HISS predicts that CaGe2O5 (P-1) has a computed band gap of 5.73 eV.
GW (G0W0 from PBEsol) predicts that SrH2GeO2BrCl (#8) has a computed band gap of 4.30 eV.
HSE03 gives KNbO3 (#148) a computed band gap of 5.25 eV.
HSE predicts that InAl3N3As (#160) (ε_biax = +0.75% in the (0001) plane) has a computed band gap of 0.00 eV.
LDA gives SnO2 (#87) (keeping the PbO2 lattice) a computed band gap of 0.84 eV. Measurements on unstrained SnO2 (P42/mnm) find a band gap of 3.6 eV (300 K, optical).
HSE gives CoGeSTe (#8) a computed band gap of 0.00 eV.
PBEsol0+SOC gives PbZnSeTe (P3m1) (on the lattice of CdZnSeTe) a computed band gap of 1.05 eV.
r²SCAN0 gives SrSiN2 (#64) a computed band gap of 4.86 eV. In the lab, SrSiN2 (P21/c) shows a band gap of 4.2 eV (powder, diffuse reflectance).
HSE gives K3Pr2YS6 (C2/m) a computed band gap of 2.67 eV.
mBJ gives LiHgBiF6 (#143) (uniaxial ε_[0001] = +1%, ε_⊥ = 0) a computed band gap of 5.21 eV.
HISS predicts that ZnGePAs (R3m) (at 2 GPa) (remark: doubtful) has a computed band gap of 0.24 eV.
r²SCAN gives TiCoAgCu (P4mm) (at 4 GPa) a computed band gap of 0.00 eV.
HSE06+D3(BJ) predicts that Nb3S5Te (#8) has a computed band gap of 0.00 eV.
HSE predicts that In2Ga2BAs5 (#119) has a computed band gap of 0.62 eV.
LDA gives T′-La2PdO4 (#139) a computed band gap of 0.00 eV.
HISS predicts that 3C-SiC has a computed band gap of 2.75 eV. In experiments on it, the band gap is 2.36 eV (3C, 298 K).
HSE gives Zr4ZnGa (#97) a computed band gap of 0.00 eV.
optB88-vdW predicts that TaWZr2C4 (P2/m) has a computed band gap of 0.00 eV.
HSE predicts that AgTaWMo (#35) has a computed band gap of 0.00 eV.
N12-SX gives ZrGeTe (#129) a computed band gap of 0.00 eV. Experiment gives it a band gap of 0 eV (tetragonal ZrSiS-type (PbFCl-type), metallic, no gap).
rMS-RPBEl predicts that B-type Sc2O3 (#12) (+1.5% strain applied along the [001] axis) has a computed band gap of 3.90 eV. As measured, unstrained Sc2O3 (bixbyite, Ia-3) has a band gap of 6.3 eV.
HSE06+D3(BJ) predicts that SbBr3 (#2) (under an applied pressure of 4 GPa) has a computed band gap of 2.58 eV.
HISS+SOC gives ZrTeS4 (#12) a computed band gap of 1.56 eV.
optPBE-vdW predicts that TiAlCu2 (#129) has a computed band gap of 0.00 eV.
GGA-PBEsol predicts that Cs2O (#225) (keeping the Rb2O lattice) has a computed band gap of 1.87 eV. In experiments on Cs2O (R-3m), the band gap is 2.1 eV (n-type, approximate).
GW (G0W0 from PBE) predicts that LaYCN2O2 (#156) (under an applied pressure of 5 GPa) has a computed band gap of 5.09 eV.
WC predicts that Co4NiPtGa6 (I4/mmm) has a computed band gap of 0.00 eV.
TASK gives Al2PAs (#166) a computed band gap of 0.80 eV.
HSE gives GeSi5 (#156) (under an applied pressure of 1.5 GPa) a computed band gap of 1.10 eV.
r²SCAN predicts that Ga3AlSbP3 (#6) (keeping the Ga3AlSbAs3 lattice) has a computed band gap of 0.51 eV.
DD-r²SCANH predicts that ZnCdO2 (#122) (under an applied pressure of 12 GPa) has a computed band gap of 1.94 eV.
GGA-PBEsol gives rock-salt BaO (#225) (+1% biaxial (001) strain at constant perpendicular cell length) a computed band gap of 1.89 eV. Measurements on unstrained BaO (Fm-3m) find a band gap of 3.9 eV.